Within r2SCAN, t-ZrO2 (100) (film thickness 5.4 Å) is found to have an ionization potential of 5.18 eV. monoclinic InAl3N4 (010) (Cm) (film thickness 8.0 Å) was studied in SCAN, where its ionization potential equals 5.57 eV. The (010) surface of M'-YTaO4 (P2/c) (16.3 Å film) was studied in PBE, where its ionization potential equals 7.65 eV. orthorhombic Ba3P4 (010) (Fdd2) (film thickness 4.6 Å) was studied in HSE06@PBE, where its ionization potential equals 3.10 eV. A nanosheet of monoclinic Sn2SSe3 (Cm) (layer number N = 1) was studied in r2SCAN+D3(BJ) (remark: doubtful), where its ionization potential equals 6.34 eV. Within PBEsol, rhombohedral Ga2PSb (11-20) (R3m) (film thickness 4.0 Å) is found to have an ionization potential of 5.10 eV. Within LDA, a sheet of Bi3SbTe6 (Cm) (2 layers) (remark: doubtful) is found to have an ionization potential of 5.32 eV. Within PBE+D3(BJ), the (11-20) surface of AlGaAs2 (P3m1) (12.0 Å film) is found to have an ionization potential of 5.13 eV. Within LDA, a sheet of Sb3GaSe4Te2 (Cm) (1 layer) (remark: doubtful) is found to have an ionization potential of 4.99 eV. monoclinic SiGe (001) (C2/m) (13.4 Å slab, dangling bonds saturated with H) was studied in PBE0@PBE, where its ionization potential equals 5.40 eV. Within HSE06@PBE, orthorhombic SnSiO4 (010) (Cmmm) (film thickness 9.8 Å) is found to have an ionization potential of 8.33 eV. Within HSE06@PBE, InP (110) (film thickness 10.4 Å) is found to have an ionization potential of 5.57 eV. Experiment gives it an ionisation energy of 5.85 eV ((110) face, photoemission).